First-principles data

Compound  Symmetry  System  Functional  Remark  Result  experiment
Lu3PBi2  P-3m1  -0.75% biaxial strain in the (0001) plane  PBEsol  -  N(E) within ~0.2 eV of E_F 0.261 states/eV per atom; elastic strain energy 0.953 meV atom⁻¹; mean in-plane stress σ_∥ (positive = tensile) -0.706 GPa  -
GaFeRbF6  P312  -  LDA+U  -  net magnetization 0.44 μB per atom  -
HgZn2P6F6  C2/m  -  r²SCAN  -  CBM effective mass 0.34 m₀  -
InSb  Cmcm  (010)-plane biaxial strain: -1%  HSE06  -  theoretical E_gap 0.00 eV  unstrained InSb (zinc blende, F-43m): band gap = 0.17 eV (300 K, FTIR transmittance)
FePd2Ni  P4/mmm  -  HSE06  -  net magnetization 1.32 μB per atom  -
Zr2SnSe3Te2S  Cm  -  LDA  -  N(E) within ~0.2 eV of E_F 0.287 states/eV per atom  -
Fe4PtZr5  P4/mmm  FM spin arrangement  PBEsol  -  theoretical E_gap 0.00 eV  -
Al2Sr3O6  R-3c  -  PBEsol  without LO-TO splitting  highest optical phonon frequency at Γ 891 cm^-1  -